Computed values

We ran HSE06+D3 on perovskite ytterbium ferrite (remark: of the electrons alone, at long wavelengths) and found that its n is 2.25 and its birefringence Δn is 0.0421. Experiment gives YbFeO3 (Pnma) a size of the birefringence of 0.042 (orthorhombic perovskite, at 633 nm).
When Bi4Ge3O12 [I-43d] is calculated with HSEsol (remark: of the electrons alone, at long wavelengths), the n is 1.99 and the birefringence Δn is 0.000. Experiment gives Bi4Ge3O12 (I-43d) a refractive index of 2.07 (single crystal, at 850 nm).
When CsCl-type cesium bromide is calculated with r²SCAN0 (remark: of the electrons alone, at long wavelengths), the n is 1.67 and the birefringence Δn is 0.000. As measured, it has a refractive index of 1.6984 (cubic, at 589 nm, 298 K).
We ran DFT-r2SCAN on rock-salt RbF [Fm-3m] (remark: of the electrons alone, at long wavelengths) and found that its n is 1.43 and its birefringence Δn is 0.000. Experiment gives it a refractive index of 1.346 (at 10000 nm).
We ran r²SCANh on orthorhombic perovskite samarium scandate (remark: of the electrons alone, at long wavelengths) and found that its n is 2.06 and its birefringence Δn is 0.0541. Measurements on SmScO3 (Pnma) find a refractive index of 2.07 (film, ellipsometry at 400 nm).
When beryllium telluride [F-43m] (geometry optimized with r2SCAN) is calculated with r²SCAN with independent particles and r²SCAN's gap, at long wavelengths, the n is 2.67 and the birefringence Δn is 0.000. When it is measured, the refractive index is 2.65 (at 589 nm).
We ran r²SCANh on zinc-blende CuCl [F-43m] (remark: of the electrons alone, at long wavelengths) and found that its n is 1.98 and its birefringence Δn is 0.000. When CuCl (F-43m) is measured, the refractive index is 1.93 (cubic).
When malayaite (CaSnSiO5) is calculated with DFT-PBE (remark: of the electrons alone, at long wavelengths), the n is 1.86 and the birefringence Δn is 0.0513. When it is measured, the refractive index is 1.784 (malayaite, at 589 nm, single value given for biaxial mineral).
We ran DFT-r2SCAN on tremolite Ca2Mg5Si8O22(OH)2 (remark: of the electrons alone, at long wavelengths) and found that its n is 1.62 and its birefringence Δn is 0.0308. In the lab, it shows a refractive index of 1.61 (tremolite, at 589 nm, single value) and a size of the birefringence of 0.028 (tremolite, single crystal, at 589 nm, maximum birefringence).
We ran DFT-HSE06 on Ba2ZnSi2O7 [C2/c] (remark: of the electrons alone, at long wavelengths) and found that its n is 1.69 and its birefringence Δn is 0.0231.
We ran DFT-r2SCAN on NaCl-type barium sulfide (at the r2SCAN+rVV10 geometry) (remark: of the electrons alone, at long wavelengths) and found that its n is 2.10 and its birefringence Δn is 0.000. As measured, it has a refractive index of 2.155 (B1, rock salt, at 589 nm).
We ran r²SCAN with independent particles and r²SCAN's gap, at 589 nm on delafossite CuAlO2 [R-3m] (on the r2SCAN structure) and found that its n is 2.54 and its birefringence Δn is 0.609.
When normal spinel magnesium aluminate is calculated with DFT-HSE06 (remark: of the electrons alone, at long wavelengths), the n is 1.69 and the birefringence Δn is 0.000. As measured, it has a refractive index of 1.72 (cubic spinel, ceramic).
We ran r²SCAN+D3 on beryllonite (sodium beryllium phosphate) [P2_1/c] (remark: of the electrons alone, at long wavelengths) and found that its n is 1.56 and its birefringence Δn is 0.0104. In experiments on it, the refractive index is 1.558 (beryllonite, at 589 nm, single listed index) and the size of the birefringence is 0.009 (beryllonite, single crystal, at 589 nm).
When antifluorite magnesium silicide is calculated with HSE06+D3 (remark: of the electrons alone, at long wavelengths), the n is 3.53 and the birefringence Δn is 0.000. Experimentally, Mg2Si (Fm-3m) has a refractive index of 3.65.
We ran HSEsol on spinel zinc chromite (remark: of the electrons alone, at long wavelengths) and found that its n is 2.10 and its birefringence Δn is 0.000.
When epsilon-iron monosilicide [P2_13] (at the r2SCAN+D4 geometry) is calculated with PBEsol+U (remark: on the structure from r²SCAN+D4, of the electrons alone, at long wavelengths), the n is 6.33 and the birefringence Δn is 0.000.
We ran PBE+D3 on chalcopyrite copper gallium sulfide (remark: of the electrons alone, at long wavelengths) and found that its n is 2.93 and its birefringence Δn is 0.000356. In experiments on it, the refractive index is 2.67 (chalcopyrite) and the size of the birefringence is 0.0057 (ne < no).
We ran DFT-HSE06 on bismuth niobate [Pnna] (remark: of the electrons alone, at long wavelengths) and found that its n is 2.25 and its birefringence Δn is 0.0563.
When alpha-SnSe [Pnma] (on the r2SCAN+D4 structure) is calculated with DFT-r2SCAN (remark: of the electrons alone, at long wavelengths), the n is 3.69 and the birefringence Δn is 0.194. In the lab, it shows a refractive index of 3.8 (at 589 nm).
We ran HSE06+D3 on orthorhombic calcium metatantalate (remark: of the electrons alone, at long wavelengths) and found that its n is 2.07 and its birefringence Δn is 0.151.
When wurtzite beryllium oxide (geometry optimized with r2SCAN) is calculated with r²SCAN with independent particles and r²SCAN's gap, at 589 nm, the n is 1.72 and the birefringence Δn is 0.0150. In the lab, it shows a refractive index of 1.719 (bromellite (wurtzite type), at 589 nm) and a size of the birefringence of 0.015 (bromellite, at 589 nm).
We ran B3LYP on BaNd2Ti3O10 [P2_1/m] (remark: it relaxed far from the starting structure; of the electrons alone, at long wavelengths) and found that its n is 2.12 and its birefringence Δn is 0.0720.
We ran DFT-r2SCAN on rock-salt magnesium sulfide (at the r2SCAN+rVV10 geometry) (remark: of the electrons alone, at long wavelengths) and found that its n is 2.21 and its birefringence Δn is 0.000. In experiments on MgS (Fm-3m), the refractive index is 2.271 (at 589 nm, 298 K).